DFT results

crystal  symmetry  case  functional  computed band gap [eV]  observed
CsCdAuS2  Cmme  -  HSE06  3.08  CsCdAuS2 (orthorhombic): band gap = 3.06 eV
BLiS3Sr  Pnma  -  HSE06  3.42  -
O20SnZr9  C2/m  -  HSE06  4.88  -
BLuPt3  P4mm  spin polarisation off  r²SCAN  0.00  -
BeGeN2  C222  -  HSE06  4.42  BeGeN2 (Pmc21): band gap = 4.9 eV (powder, diffuse reflectance)
zabuyelite (CLi2O3)  -  -  HSE06  7.28  optical gap = 7.5 eV (roughly, between 7.1 and 7.6 eV by the onset's assumed shape, at 295 K, by reflection electron energy loss spectroscopy)
Sc8Te  I4/mmm  -  r²SCAN  0.00  -
Bi2Sc3Te  C2/m  -  HSE06  0.00  -